Formula  Space group  Case  measured  Theory  Remark  Result
CdCuGeLiS4  Pna2_1  -  -  r²SCAN  -  net magnetic moment μ 0.00 Bohr magnetons per atom
Mn2N3Zn  R3m  -  -  r²SCAN  -  D_calc 6.20 g/cm^3; energy relative to the most stable decomposition products 46 meV atom⁻¹; cohesion energy 4.07 eV atom⁻¹; electronic density of states at the Fermi level N(E_F) 0.11 per eV per atom
trippkeite (copper(II) metaarsenite)  -  -  density 4.49 g/cm³ (trippkeite, single crystal)  r²SCAN  -  D_calc 4.41 g/cm^3; energy relative to the most stable decomposition products -6 meV atom⁻¹; cohesion energy 4.13 eV atom⁻¹
KMo2O4  P-1  -  -  HSE06  -  computed minimum direct band gap 0.75 eV
GeTc2W  Fm-3m  -  -  r²SCAN  -  D_calc 12.98 g/cm^3; energy relative to the most stable decomposition products -7 meV atom⁻¹; cohesion energy 6.19 eV atom⁻¹; electronic density of states at the Fermi level N(E_F) 0.28 per eV per atom
BiNi2Th2  P4/mbm  -  -  r²SCAN  -  bulk elastic modulus 100 GPa
Cu3Pt(1 1 1) surface  Pm-3m  slab: large  -  r²SCAN  -  energy of adsorption of H2O (r²SCAN meta-GGA) -0.34 eV; energy of adsorption of NH3 (r²SCAN meta-GGA) -0.80 eV; E_ads(H2O) − E_ads(NH3) (r2SCAN) 0.45 eV
Be3Po2Te  Cmc2_1  -  -  HSE06  -  computed minimum direct band gap 2.80 eV; computed band gap including spin-orbit coupling 1.85 eV; D_calc 6.61 g/cm^3; energy relative to the most stable decomposition products 8 meV atom⁻¹
Ni2MnIn  Fm-3m  -  volume 13.96 Å³/atom (diffraction)  r²SCAN  -  mean atomic volume 13.7 Å³ per atom
C8Hf2O8YZr10  R-3m  -  -  r²SCAN  -  G 97 GPa; E 236 GPa
CaCl8H32MnN16Zn2  P2/m  -  -  r2SCAN+rVV10  -  mean atomic volume 9.7 Å³ per atom
CuMg3S5Y  C2/m  -  -  r²SCAN  -  G 38 GPa; E 98 GPa
CsThPd4Si2P2  P4/mmm  -  -  r²SCAN  -  ΔH_f -0.72 eV atom⁻¹
As2Co3Ge(0 1 1) surface  Pnma  -  -  r²SCAN  -  adsorption energy of intact H2 (r²SCAN) -0.30 eV
warwickite-type BInMgO4  -  -  -  r²SCAN  -  net magnetic moment μ 0.00 Bohr magnetons per atom
In2Se2Sr  R-3m  -  -  QSGW with the vertex  -  E_g (QSGW with vertex corrections) 1.38 eV; lowest direct QP bandgap (QSGW incl. vertex correction) 1.59 eV
H3NO7P2Ti  P3  -  -  r2SCAN+D4  -  D_calc 2.61 g/cm^3; energy relative to the most stable decomposition products -6 meV atom⁻¹
RbAuCl4  C2/c  -  formation enthalpy -614 kJ/mol (isoperibol solution calorimetry)  r2SCAN+rVV10  -  ΔH_f -1.18 eV atom⁻¹
Fe8KS32Sc15  R-3m  -  -  r²SCAN  the magnetic order is undecided  maximum local magnetic moment 3.44 Bohr magnetons; μ_0M_s 0.00 T; energy of the lowest non-ferromagnetic order relative to the ferromagnetic state -22 meV per magnetic atom
AlMn2Si  I4/mmm  -  -  r²SCAN  -  net magnetic moment μ 0.00 Bohr magnetons per atom
RbGa4O(OH)3F8  Cm  (111) surface  -  r²SCAN  -  E_surf 0.50 J/m2
Cs3Sb4Sn2Ta6  C2/m  -  -  r2SCAN+rVV10  -  net magnetic moment μ 0.00 Bohr magnetons per atom
Yb6Cu22Al  Fm-3m  -  -  r²SCAN  -  net magnetic moment μ 0.00 Bohr magnetons per atom
GaInS3  R3m  -  -  r2SCAN+rVV10  -  ΔH_f -0.78 eV atom⁻¹